| compound | symmetry | system | theory | remark | mean atomic volume [Å³/atom] | lab value |
|---|---|---|---|---|---|---|
| MgMnTe₂ | Cm | - | MACE-MPA-0 (machine-learned potential) | - | 34 | - |
| PbRuAs2 | R3m | at 4 GPa | DFT-PBEsol | - | 24 | - |
| Mg3Au | P63/mmc | - | EAM (force field) | - | 23 | volume = 19.72 Å³/atom (diffraction) |
| fcc Co | - | magnetic moments reversed on every other (001) plane | DFT-PBE | - | 10 | Co (Fm-3m): volume = 11.13 Å³/atom (291 K, diffraction) |
| CdB₂CGe | Pmn2₁ | - | PET-OMat-S (machine-learned potential) | - | 14 | - |
| MnZnO₃ | R32 | (0001)-plane biaxial strain: +1.5% | PET-OMat-S (machine-learned potential) | - | 10 | - |
| Ge₂Sc₂Te₅ | P3̄m1 | [0001] axis strained uniaxially by +0.75% | DFT (LDA) | - | 27 | - |
| ordered W₀.₅Mo₀.₅O₃ | P4/n | - | vdW-DF-cx | - | 13 | - |
| PbHfO₂S | P4/mmm | external pressure of 6 GPa | DFT-PBE | - | 17 | - |
| PbSiS₄ | I4̄ | external pressure of 6 GPa | PET-OMAD-S (machine-learned potential) | - | 21 | - |
| CuPt-ordered GaP₀.₅As₀.₅ | - | [0001] axis strained uniaxially by +3% | r²SCAN+D3(BJ) | - | 22 | - |
| ordered TaWGe₁.₅Si₂.₅ | Pm | [001] axis strained uniaxially by +2.4% | PET-OMAD-S (machine-learned potential) | - | 15 | - |
| Ba₄PbSn₅O₁₅ | P4/mmm | - | MACE-MPA-0 (machine-learned potential) | - | 15 | - |
| ordered Cd₀.₂₅Zn₀.₇₅O | Pm | - | MACE-MPA-0 (machine-learned potential) | - | 13 | - |
| TiZn | Pm3̄m | external pressure of 9 GPa | PET-MAD-S 1.6 (machine-learned potential) | - | 14 | - |
| VF2Cl | P4/mmm | - | PET-OMat-S (machine-learned potential) | - | 19 | - |
| ordered InP₀.₅As₀.₅ | R3m | (112̄0)-plane biaxial strain: -1.2% | GFN1-xTB (tight binding) | - | 27 | - |
| Ge3SiC2 | P3m1 | - | GFN1-xTB (tight binding) | - | 17 | - |
| LiSc₂Ga₂ | P4/mbm | (100)-plane biaxial strain: -2.4% | DFT (r2SCAN) | - | 19 | - |
| Nb₄Ag | I4/mmm | - | SevenNet-l3i5 (machine-learned potential) | doubtful: it relaxed to a cell whose proportions differ from the given one's by over 8% | 18 | - |
| CuAu-ordered Al₀.₅Ga₀.₅N | P4̄m2 | (001)-plane biaxial strain: +1% | r²SCAN+D3(BJ) | - | 11 | - |
| Sn₂Si₅Ge₇ | Imm2 | Imm2 ordered phase, 29% dissimilar pairs | PET-OMAD-S (machine-learned potential) | - | 23 | - |
| Ruddlesden-Popper La₂CoO₄ | I4/mmm | (110)-plane biaxial strain: +2% | MACE-MPA-0 (machine-learned potential) | - | 14 | unstrained La2CoO4 (Cmce): volume = 13.50 Å³/atom (diffraction) |
| Y2InGa3N6 | P31m | -3% biaxial strain in the (0001) plane | PET-MAD-S 1.6 (machine-learned potential) | - | 14 | - |